Computed values

In₄Ga₃P₃As₄ (space group No. 160) / DFT (PBEsol) / compression modulus: 65 GPa
H₄SnNCl₃ (space group No. 146), at 3 GPa / HSE06+D3 / volumetric change: -15.61 %
barium calcium hydride (Ba₂CaH₆) (space group No. 164) / TM / E_form: -0.58 eV per atom
ordered W₀.₆₂₅Mo₀.₃₇₅ (space group No. 229) / r2SCAN meta-GGA / ρ: 15.86 g/cm³ / average nearest-neighbor distance: 2.738 Å / a-axis lattice constant: 6.323 Å / mean bond length between the W site and its 8 nearest neighbours: 2.738 Å
magnesium tin selenide (MgSnSe₂) (space group No. 164) / DFT (PBEsol) / ρ: 5.238 g/cm³ / average nearest-neighbor distance: 2.824 Å / a-axis lattice constant: 4.007 Å / unit-cell parameter c: 6.863 Å / mean bond length between the Sn site and its 6 nearest neighbours: 3.007 Å
ThCdNAs (space group No. 166), -0.75% uniaxial strain along [11-20] / HSE06 hybrid DFT / computed Eg^dir: 1.166 eV / total energy per atom referenced to zero strain: 0.462 meV per atom / axial stress under uniaxial loading (tensile positive): -0.958 GPa
H4NF (space group P-43m), +3% shear strain between [110] and [001] / DFT (PBEsol) (remark: without LO-TO splitting) / highest optical phonon frequency at Γ: 3038 1/cm; vs lab value: unstrained H4NF (P63mc): highest zone-centre phonon = 2876 cm⁻¹ (powder, Raman spectroscopy)
tantalum hafnium vanadium nitride (TaHfVN₃) (space group No. 174) / SevenNet-0 (machine-learned potential) / compression modulus: 246 GPa
hafnium zirconium vanadium nitride (Hf₂ZrVN₄) (space group No. 187), on the lattice of Hf2ZrTiN4 / DFT (PBEsol) / DOS within ~0.2 eV of EF: 0.585 states/eV per atom
ordered Ga₀.₅Al₀.₅BP₂ (space group No. 38) / DFT (PBEsol) / computed VBM–CBM gap: 0.60 eV
Ge3C (space group R3m) / DFT (PBEsol) / mean atomic volume: 17.1 Å³ per atom
BaAcO₂I (space group No. 107) / DFT (PBEsol) / computed VBM–CBM gap: 3.23 eV